Computed values

N substituting for O (site 3 of 4) in LuScSi2O7 [C2] (1 in 21) was studied in RPBE, where its cell spin magnetic moment equals 1 μB and its maximum site-projected spin moment equals 0.764 μB.
Within PBE+D3(BJ), the (11-20) surface of GaAlNP [R3m, No. 160] (d_slab = 5.3 Å) is found to have an electron affinity of 4.60 eV.
Within vdW-DF-cx, WSiC2 [P3m1, No. 156] is found to have a DOS near E_F (about ±0.4 eV) of 0.384 states/eV per atom.
The Cr_Fe defect in Fe-Ni compound Fe2Ni [I4/mmm, No. 139] (-2% biaxial strain in the (001) plane, 1/18 doping) was studied in PET-OMat-S (machine-learned potential), where its substitution energy equals 0.18 eV.
Lu2Zr2O7 pyrochlore was studied in DFT-PBEsol, where its cell volume per atom equals 12.6 Å³/atom.
Within DFT-PBE, Ni2GeSi [P21/m, No. 11] is found to have a DOS near E_F (about ±0.2 eV) of 0.319 states/eV per atom.
ScInN2 (scandium indium nitride) [R-3m, No. 166] was studied in PET-OMAD-S (machine-learned potential), where its G_Hill equals 102.8 GPa, its isotropic Young's modulus in the Voigt–Reuss–Hill (VRH) scheme equals 258.6 GPa, its elastic stiffness constant C11 equals 353.4 GPa, its elastic stiffness constant C12 equals 110.0 GPa, its elastic stiffness constant C13 equals 87.65 GPa and its elastic stiffness constant C33 equals 328.9 GPa.
The Li_Cu defect in Al-Cu compound AlCu [P-6m2, No. 187] (1 of 18 replaced) was studied in DFT-r2SCAN, where its a-axis length equals 2.749 Å, its unit-cell edge length c equals 4.068 Å, its avg. dopant–NN distance (12 neighbors) equals 2.680 Å and its per-atom volume change ΔV/V_0 equals 0.456 %.
ReMo3Sb2S4 [Pm, No. 6] was studied in MACE-MPA-0 (machine-learned potential), where its formation energy per atom equals -0.45 eV/atom.
Within DFT-PBEsol, Si16Ge15S [R3m, No. 160] is found to have an a-axis length of 7.876 Å and a unit-cell edge length c of 38.23 Å.
The (111) surface of Sn [Fm-3m] (10.9 Å film) was studied in DFT-PBE, where its DOS near E_F (about ±0.2 eV) equals 0.561 states/eV per atom.
Within rev-vdW-DF2, Pb3SnO4 (lead tin oxide) [Pmm2, No. 25] is found to have a formation energy per atom of -1.31 eV/atom.
Within DFT-r2SCAN, the Vac_N× defect (site 2 of 4) in Sc3Al2GaN6 (scandium aluminum gallium nitride) [R3, No. 146] (24-site supercell) is found to have an average outward relaxation of the first-neighbor shell around the defect of -0.056 Å and a maximum host-atom displacement of 0.086 Å.
The (010) surface of CdZnO2 (cadmium zinc oxide) [Pmc21, No. 26] (d_slab = 18.0 Å) was studied in DFT-PBEsol, where its electron affinity equals 5.31 eV.
The (11-20) surface of MgGeN2 [R3m] (8.0 Å film) was studied in DFT-r2SCAN, where its mean nearest-neighbour (NN) spacing equals 1.853 Å, its slab thickness d between the centres of the outermost atoms equals 6.867 Å and its shortest interatomic contact equals 1.722 Å.
HgZnC2O6 [R-3] was studied in DFT-PBE, where its a-axis length equals 4.903 Å and its unit-cell edge length c equals 16.25 Å.
The Zn_i× defect in zinc-blende ZnTe (supercell of 32 atoms, under tellurium-rich conditions) was studied in MACE-MPA-0 (machine-learned potential), where its E_form equals 2.69 eV.
Within DFT-PBEsol, ZnCd3Se4O12 [P-1, No. 2] is found to have a mean Zn–neighbor distance (6 nearest neighbors) of 2.155 Å.
2H-SnS2 [P-3m1] was studied in HSEsol, where its calculated bandgap energy equals 1.96 eV. Experiment gives SnS2 (P-3m1) a band gap of 2.34 eV (indirect absorption edge at 5-300 K).
Within DFT (LDA), TiFeS2 [P-3m1] is found to have a DOS near E_F (about ±0.4 eV) of 0.889 states/eV per atom, a spin polarization near the Fermi level of -55.35 % and a maximum site-projected spin moment of 2.182 μB.
Within HSE06@PBE, the (010) surface of MgZn2SeTe2 [Imm2, No. 44] (d_slab = 6.4 Å) is found to have a calculated bandgap energy of 2.25 eV.
Within DFT-PBE, AlB2 (aluminum boride) [P6/mmm, No. 191] is found to have a DOS near E_F (about ±0.4 eV) of 0.127 states/eV per atom.
Within PBE+D3(BJ), a two-dimensional (2D) nanosheet of SnGeS2Se2 [Pm, No. 6] (1 layer thick) (remark: doubtful) is found to have an electron affinity of 5.36 eV.
Within MACE-MPA-0 (machine-learned potential), Cs3BiSbBr9 [P3m1, No. 156] is found to have a highest zone-center phonon frequency of the computed cell of 208.3 1/cm and a ΔH_mix relative to Cs3Bi2Br9 (P-3m1) and Cs3Sb2Br9 (P-3m1) of -1.008 meV atom⁻¹.